Calculated properties

| Compound | Symmetry | Case | Method | Remark | Result | measured |
|---|---|---|---|---|---|---|
| Sc₃IrZn₂ | I4/mmm | +2% equibiaxial strain in (001) | DFT (PBEsol) | - | V/N 17.6 Å3/atom | - |
| MnAu₆Ag₂ | C2/m | biaxially strained by +2.4% in the (100) plane, cell otherwise fixed | PET-OMat-S (machine-learned potential) | - | E_strained − E_unstrained 14.70 meV atom⁻¹; average in-plane stress (tensile positive) 5.237 GPa | - |
| UAu₂B₂C | I4/mmm | - | PBEsol+SOC | - | N(E) within ~0.4 eV of EF 0.996 states/eV per atom; maximum local spin moment 1.684 μ_B; max. abs. orbital moment on a single atom 2.138 μ_B | - |
| PtPd₃P | C2/m | - | SCAN | - | N(E) within ~0.2 eV of EF 0.415 states/eV per atom | - |
| HfZr3Mo2Si4 | Cm | - | optPBE-vdW | - | N(E) within ~0.4 eV of EF 0.407 states/eV per atom | - |
| Ba3NiNb2O9 | P-3m1 | -2.25% uniaxial strain along [11-20] | r2SCAN meta-GGA | doubtful | direction-averaged hole mass mh (harmonic mean) 3.334 m_0 | - |
| W₂Mo₂CrN₅ | P3m1 | +1.5% strain applied along the [0001] axis | LDA (VWN) | - | N(E) within ~0.2 eV of EF 0.657 states/eV per atom | - |
| C2N4O4Se3 | C2/c | on the lattice of C2N4O4S3 | r2SCAN meta-GGA | - | theoretical Eg (direct) 1.240 eV | - |
| Ga₃BiTe₂ | I4/mmm | - | r2SCAN meta-GGA | - | formation enthalpy -0.11 eV per atom | - |
| CdY₂Cu₂ | P4/mbm | - | r2SCAN meta-GGA | - | V/N 21.0 Å3/atom | - |
| 2H-molybdenum ditelluride | P6₃/mmc | +0.75% equibiaxial strain in (112̄0) | HSE06 hybrid DFT | - | theoretical bandgap energy 1.22 eV | unstrained MoTe2 (P63/mmc): band gap 0.94 eV (room-temperature photoluminescence) |
| MgZn₆Te₇ | R3m | +2.25% equibiaxial strain in (112̄0) | DFT (PBEsol) | - | direction-averaged hole mass mh (harmonic mean) 0.199 m_0; E_strained − E_unstrained 7.742 meV atom⁻¹; average in-plane stress (tensile positive) 1.965 GPa | - |
| WRu₅Al₄ | P4/mmm | - | PET-OMAD-S (machine-learned potential) | - | Voigt–Reuss–Hill shear modulus 104.7 GPa; Young's modulus (Voigt–Reuss–Hill average) 271.2 GPa; stiffness matrix element C11 317.0 GPa; stiffness matrix element C12 163.9 GPa; stiffness matrix element C13 175.0 GPa; stiffness matrix element C33 327.3 GPa | - |
| chalcopyrite silver aluminum selenide | - | -1% equibiaxial strain in (001) | DD-RSH-CAM | - | theoretical Eg (direct) 2.695 eV | unstrained AgAlSe2 (I-42d): band gap 2.55 eV |
| CoAg₄Cu₃ | P3m1 | - | DFT (PBEsol) | - | V/N 14.1 Å3/atom | - |
| Zr₂IrPd₃Si₄ | P4̄m2 | keeping the Zr₂IrNi₃Si₄ lattice | SG4 | - | N(E) within ~0.2 eV of EF 0.347 states/eV per atom | - |